{"formula": "Cu2Al2SeS3", "sg": "C2", "xc": "r2SCAN meta-GGA", "polaron mass for holes [mₑ]": 1.2}
{"formula": "tetragonal TaAuZn2", "sg": "#123", "xc": "r2SCAN meta-GGA", "principal component of the electric field gradient at the gold site [×10²¹ V/m²]": 7.58, "EFG asymmetry parameter η at the Au site": 0.00}
{"formula": "rhombohedral CdGa4As4S", "sg": "#160", "case": "valence-band holes", "xc": "r2SCAN with spin–orbit coupling", "remark": "The undoped crystal's own electrons and holes change the coefficient by 10 μV/K or more up to 10¹⁸ per cm³ at 900 K, and the second set's often at heavier doping and lower temperature too. Those values hang on the gap, and on giving electrons and holes the same relaxation time. r2SCAN usually makes a gap too narrow. HSE06 gives these bands a gap of 1.17 eV", "maximum PF/τ at 300 K [×10¹⁰ W/(m K² s)]": 3.9, "maximum PF/τ at 600 K [×10¹⁰ W/(m K² s)]": 14, "maximum PF/τ at 900 K [×10¹⁰ W/(m K² s)]": 27}
{"formula": "tetragonal NiIr4", "sg": "#87", "xc": "r2SCAN with spin–orbit coupling", "m_orb(Ni) for M ∥ c [μ_B]": -0.005, "m_orb(Ir) for M ∥ c [μ_B]": 0.024, "Ni orbital moment for magnetization along the a axis [μ_B]": 0.013, "Ir orbital moment for magnetization along the a axis [μ_B]": 0.029}
{"formula": "Nd3Au3Sb4", "sg": "I-43d", "case": "at 300 K", "xc": "r2SCAN+rVV10", "50% thermal conductivity accumulation frequency [cm-1]": 28, "90% thermal conductivity accumulation frequency [cm-1]": 67}
{"formula": "In5S5Br", "sg": "Pmn21", "xc": "r2SCAN with spin–orbit coupling", "intrinsic a-axis conductivity per unit relaxation time (σ_a/τ) at T = 600 K [×10¹⁸ per Ω m s]": 2.1e-05, "intrinsic electrical conductivity in the b direction divided by the relaxation time at 600 K [×10¹⁸ per Ω m s]": 6.7e-06, "intrinsic σ/τ along c at 600 K [×10¹⁸ per Ω m s]": 1.5e-05}
{"formula": "orthorhombic MoCr2Si6", "sg": "#21", "case": "electrons in the conduction band", "xc": "HSE06 with spin–orbit coupling", "maximum PF/τ at 300 K [×10¹⁰ W/(m K² s)]": 9.6, "maximum PF/τ at 600 K [×10¹⁰ W/(m K² s)]": 29, "maximum PF/τ at 900 K [×10¹⁰ W/(m K² s)]": 46}
{"formula": "tetragonal KNdTe4", "sg": "#125", "xc": "r2SCAN+rVV10 and r2SCAN", "polaron effective mass m*_p (electron) [mₑ]": 0.55}
{"formula": "tetragonal NiIr2O6", "sg": "#136", "xc": "r2SCAN+U", "magnitude of e²qQ/h at the Ir site [MHz]": 411, "frequency of the uppermost Ir NQR line [MHz]": 208}
{"formula": "RbPt2S3", "sg": "R-3m", "case": "S vacancy", "xc": "DD-RSH-CAM", "(+2/+1) defect level above the top of the valence band [eV]": 0.23}
{"formula": "rhombohedral Ti2Cr3Fe", "sg": "#166", "xc": "r2SCAN with spin–orbit coupling", "titanium orbital moment m_orb for the [1 −1 0.18] spin direction [μ_B]": -0.003, "chromium orbital moment m_orb for the [1 −1 0.18] spin direction [μ_B]": -0.009, "iron orbital moment m_orb for the [1 −1 0.18] spin direction [μ_B]": 0.031, "titanium orbital moment m_orb for the [−0.39 0.39 1] spin direction [μ_B]": -0.007, "chromium orbital moment m_orb for the [−0.39 0.39 1] spin direction [μ_B]": -0.007, "iron orbital moment m_orb for the [−0.39 0.39 1] spin direction [μ_B]": 0.029}
{"formula": "orthorhombic RbCuZrS3", "sg": "#63", "case": "r²SCAN-relaxed geometry", "measured": "band gap 1.44 eV (diffuse reflectance)", "xc": "G0W0@HSE06", "theoretical smallest direct gap [eV]": 1.91}
{"formula": "PaN(111) on 4H SiC(0001)A", "xc": "r2SCAN+rVV10 with HSE06 band edges", "remark": "this method failed a lab check: a barrier's change between two metals on one substrate", "Schottky barrier height for electrons [eV]": 1.77, "Schottky barrier height for holes [eV]": 1.37}
{"formula": "triclinic AgZnF5", "sg": "#2", "xc": "r2SCAN meta-GGA", "polaron effective mass m*_p (electron) [mₑ]": 3.5}
{"formula": "Pnma LaBO3(101) on I23 Bi12SiO20(100)", "xc": "r2SCAN+rVV10 with HSE06 band edges", "ΔE_c (LaBO3 relative to Bi12SiO20) [eV]": 2.81}
{"formula": "CaTcIrSi2", "sg": "I-4m2", "xc": "r2SCAN meta-GGA", "principal component of the electric field gradient at the iridium site [×10²¹ V/m²]": 30.2, "EFG asymmetry parameter η at the Ir site": 0.00, "magnitude of e²qQ/h at the Ir site [MHz]": 595, "frequency of the uppermost Ir NQR line [MHz]": 298}